Simulation summary

Within r2SCAN meta-GGA, a chemically disordered alloy of ZnGe0.893Si0.107As2 [I-42d] is found to have a mean atomic volume of 22.4 A^3/atom.

ilmenite-type calcium metastannate was studied in r2SCAN meta-GGA, where its mean atomic volume equals 13.4 A^3/atom. Measurements on it find a volume of 13.29 Å³/atom (diffraction).

LiCaTmF6 [P42nm] was studied in r2SCAN meta-GGA, where its mean atomic volume equals 13.9 A^3/atom.

BaY2O4 [Pnma] was studied in r2SCAN meta-GGA, where its mean atomic volume equals 15.6 A^3/atom.

Within r²SCAN+rVV10, NaTcCl4 [P-1] is found to have a mean atomic volume of 23.4 A^3/atom.

Within r2SCAN meta-GGA, a chemically disordered alloy of Ru0.25Ti0.75O2 [P4_2/mnm] is found to have a mean atomic volume of 10.5 A^3/atom.

A random alloy of AgGa0.9In0.1O2 [R-3m] was studied in r2SCAN meta-GGA, where its mean atomic volume equals 12.2 A^3/atom.

Within r2SCAN meta-GGA, MoTa2O6 [C2/m] is found to have a mean atomic volume of 11.7 A^3/atom.

A chemically disordered alloy of Sr1.5Ba0.5Ti6O13 [C2/m] was studied in r²SCAN+U, where its mean atomic volume equals 12.5 A^3/atom.

Sn2InBi3Se8 [C2/m] was studied in r²SCAN+rVV10, where its mean atomic volume equals 28.3 A^3/atom.

A chemically disordered alloy of (Ga0.75Rh0.25)2O3 [R-3c] was studied in r2SCAN meta-GGA, where its mean atomic volume equals 9.9 A^3/atom.

YH2Cl [R-3m] was studied in r²SCAN+rVV10, where its mean atomic volume equals 14.4 A^3/atom.

A chemically disordered alloy of YMgAlIn (52.4% In) [P-62m] was studied in r2SCAN meta-GGA, where its mean atomic volume equals 24.6 A^3/atom.

A chemically disordered alloy of Mg0.5Zn0.5V2O6 [C2/m] was studied in r2SCAN meta-GGA, where its mean atomic volume equals 11.2 A^3/atom.

Within r²SCAN+U, rhombohedral cobalt zirconium hexafluoride is found to have a mean atomic volume of 15.1 A^3/atom. Experiment gives CoZrF6 (R-3) a volume of 15.07 Å³/atom (diffraction).

A chemically disordered alloy of Sc0.75Mo0.25N [Fm-3m] was studied in r2SCAN meta-GGA, where its mean atomic volume equals 10.9 A^3/atom.

Ga2GeO4 [Ama2] was studied in r2SCAN meta-GGA, where its mean atomic volume equals 14.7 A^3/atom.

Within r2SCAN meta-GGA, a random alloy of Nb3In0.5Bi0.5 [Pm-3n] is found to have a mean atomic volume of 19.0 A^3/atom.

Within r²SCAN+rVV10, FeS2O8 [C2/m] is found to have a mean atomic volume of 11.7 A^3/atom.

Within r2SCAN meta-GGA, BiZrO4 [P-1] is found to have a mean atomic volume of 13.3 A^3/atom.

Within r2SCAN meta-GGA, a chemically disordered alloy of MgSiPAs [I-42d] is found to have a mean atomic volume of 22.1 A^3/atom.

olivine-type Mg2SiS4 [Pnma] was studied in r2SCAN meta-GGA, where its mean atomic volume equals 20.0 A^3/atom.

ZrIn2I6 [R-3] was studied in r²SCAN+rVV10, where its mean atomic volume equals 40.0 A^3/atom.

Within r²SCAN+rVV10, manganese bismuth telluride [R-3m] is found to have a mean atomic volume of 31.9 A^3/atom. Measurements on it find a volume of 31.69 Å³/atom (diffraction).

Within r2SCAN meta-GGA, a chemically disordered alloy of Cu2ZnSi0.75Sn0.25S4 [Pmn2_1] is found to have a mean atomic volume of 18.4 A^3/atom.

Within r²SCAN+U+rVV10, Ni2Tl3F7 [Cmmm] is found to have a mean atomic volume of 14.9 A^3/atom.

Within r²SCAN+U, MoCr3La2Sr2O12 [C2/m] is found to have a mean atomic volume of 11.9 A^3/atom.

A chemically disordered alloy of SrHf0.625Zr0.375O3 [I4/mcm] was studied in r2SCAN meta-GGA (remark: The cell didn't keep the structure that is given, since the atoms of one kind of site moved 0.35 Å together, so its values are those of a distorted form), where its mean atomic volume equals 13.8 A^3/atom.

Within r²SCAN+rVV10, C22H24La2O16 [P-1] is found to have a mean atomic volume of 10.3 A^3/atom.

A chemically disordered alloy of Ta0.5Nb0.5Ge2 [P6_222] was studied in r2SCAN meta-GGA, where its mean atomic volume equals 16.1 A^3/atom.

A chemically disordered alloy of Zr5Ge1.5Sb1.5 [P6_3/mcm] was studied in r2SCAN meta-GGA, where its mean atomic volume equals 21.2 A^3/atom.

Within r2SCAN meta-GGA, a chemically disordered alloy of Sn0.929S0.071O2 [P4_2/mnm] is found to have a mean atomic volume of 12.2 A^3/atom.